{"formula": "monoclinic KClO3", "experimental value": "volume 17.05 Å³/atom (diffraction)", "xc": "LAK", "volume per atom [Å^3/atom]": 16.3}
{"formula": "N1 Na1 O2", "sg": "Imm2", "xc": "r²SCAN+D3", "C33 [GPa]": 77.5, "C44 [GPa]": 16.0, "C66 [GPa]": 9.5}
{"formula": "Ti2InC", "sg": "P63/mmc", "experimental value": "a = 3.134, c = 14.077 Å (polycrystal, X-ray diffraction)", "xc": "revTPSS", "a-axis length [Å]": 3.115, "c [Å]": 14.044}
{"formula": "Br2 Hg3 Se2", "sg": "C2/m", "experimental value": "band gap 2.22 eV (direct)", "xc": "PBE0", "computed band-gap energy [eV]": 3.19}
{"formula": "rocksalt TaC", "experimental value": "volume 11.04 Å³/atom (diffraction)", "xc": "MS2", "volume per atom [Å^3/atom]": 11.0}
{"formula": "orthorhombic PdSe2", "sg": "Pbca", "experimental value": "highest zone-centre phonon 271.5 cm⁻¹ (orthorhombic puckered pentagonal layered, 300 K, Raman)", "xc": "r²SCAN0", "remark": "without LO-TO splitting", "highest optical phonon frequency at Γ [cm^-1]": 293}
{"formula": "Ba1 I4 O12 Pd1", "sg": "P1", "xc": "r²SCAN", "binding energy per atom relative to free atoms [eV atom⁻¹]": 3.24}
{"formula": "NaCl-type LaS", "xc": "LAK", "isotropic shear modulus [GPa]": 38.3, "isotropic Young's modulus [GPa]": 98.9, "Poisson's ratio (polycrystalline average)": 0.290, "C11 [GPa]": 180, "C12 [GPa]": 27.3, "C13 [GPa]": 27.3}
{"formula": "Ga3 Nb5", "sg": "I4/mcm", "experimental value": "volume 16.78 Å³/atom (diffraction)", "xc": "vdW-DF3-opt2", "volume per atom [Å^3/atom]": 16.7}
{"formula": "apatite Ca5(PO4)3F", "experimental value": "a = 9.368, c = 6.884 Å (hexagonal)", "xc": "vdW-DF-cx", "a-axis length [Å]": 9.353, "c [Å]": 6.861}
{"formula": "Ag2 O2 Pd1", "sg": "Immm", "experimental value": "a = 3.008 Å (X-ray powder diffraction, on the paper's own axes)", "xc": "GGA-PBE", "a-axis length [Å]": 3.044, "b lattice parameter [Å]": 4.567, "c [Å]": 10.261}
{"formula": "Ba6BiB3S12", "sg": "P21/c", "experimental value": "volume 25.68 Å³/atom (293 K, diffraction)", "xc": "B3LYP", "remark": "it relaxed far from the starting structure", "volume per atom [Å^3/atom]": 27.9}
{"formula": "Li1 Ni1 O4 P1", "sg": "Pnma", "xc": "r²SCAN", "remark": "the highest of several in any direction; with HSE06's ε∞", "zone-centre longitudinal optic mode frequency [cm^-1]": 1178}
{"formula": "Cs2HgSn3Se8", "sg": "P212121", "experimental value": "volume 33.20 Å³/atom (293 K, diffraction)", "xc": "vdW-DF3-opt2", "volume per atom [Å^3/atom]": 33.0}
{"formula": "A15 V3Si", "sg": "Pm-3n", "experimental value": "formation enthalpy -163.3 kJ/mol (powder, 298.15 K, fluorine bomb combustion calorimetry)", "xc": "rev-vdW-DF2", "heat of formation [eV atom⁻¹]": -0.46}
{"formula": "cooperite (PtS)", "experimental value": "a = 3.47, c = 6.109 Å (tetragonal)", "xc": "MS2", "a-axis length [Å]": 3.479, "c [Å]": 6.114}
{"formula": "Ag5IO6", "sg": "R-3c", "experimental value": "a = 5.937, c = 32.147 Å (diffraction)", "xc": "revPBE+D3", "a-axis length [Å]": 5.886, "c [Å]": 32.890}
{"formula": "Nb1 O4 Sb1", "sg": "Pna2_1", "experimental value": "refractive index 2.42 (stibiocolumbite, at 589 nm, least principal value)", "xc": "r²SCAN0", "remark": "of the electrons alone, at long wavelengths", "refractive index (RI)": 2.22, "optical anisotropy Δn": 0.0393}
{"formula": "rocksalt RbF", "sg": "Fm-3m", "experimental value": "a = 5.64 Å (298 K)", "xc": "B3LYP", "a-axis length [Å]": 5.736}
{"formula": "paraelectric SbSI", "sg": "Pnma", "experimental value": "volume 29.73 Å³/atom (diffraction)", "xc": "BEEF-vdW", "volume per atom [Å^3/atom]": 34.7}
{"formula": "Mn1 O4 W1", "sg": "P2/c", "xc": "vdW-DF-cx", "remark": "in its own antiferromagnetic order", "total magnetic moment per atom [Bohr magnetons per atom]": 0.00}
{"formula": "B6 K1", "sg": "Pm-3m", "xc": "HSE06", "volume per atom [Å^3/atom]": 10.6}
{"formula": "zincblende AlP", "sg": "F-43m", "experimental value": "smallest direct gap 3.56 eV (300 K)", "xc": "r²SCAN0", "computed minimum direct band gap [eV]": 5.29}
{"formula": "Ag2 Cs2 S4 Ti1", "sg": "P4_2/mcm", "experimental value": "volume 27.35 Å³/atom (153 K, diffraction)", "xc": "GGA-PBE", "volume per atom [Å^3/atom]": 28.9}
{"formula": "cristobalite-like BPO4", "xc": "r²SCAN0", "computed minimum direct band gap [eV]": 11.04}
{"formula": "Rb2CuCl4", "sg": "Cmce", "xc": "HSE06+D3", "total magnetic moment per atom [Bohr magnetons per atom]": 0.14}
{"formula": "In1 K1 S2", "sg": "C2/c", "experimental value": "volume 27.91 Å³/atom (diffraction)", "xc": "r²SCAN", "volume per atom [Å^3/atom]": 28.5}
{"formula": "Ag2 I4 Mo1 O14", "sg": "C2/c", "xc": "revPBE+D3", "computed minimum direct band gap [eV]": 2.01}
{"formula": "As1 Ce1 Rh1", "sg": "Pnma", "xc": "PBE0", "Ce spin moment [Bohr magnetons]": 0.99}
{"formula": "rocksalt AgBr", "experimental value": "zone-centre TO phonon 79 cm⁻¹ (NaCl type)", "xc": "RPBE", "zone-center transverse-optic mode frequency ωTO [cm^-1]": 44.2}
{"formula": "brownmillerite Ca2Fe2O5", "xc": "vdW-DF-cx", "compression modulus [GPa]": 129}
{"formula": "rocksalt MnS", "xc": "optB86b-vdW", "remark": "in its own antiferromagnetic order", "total magnetic moment per atom [Bohr magnetons per atom]": 0.00}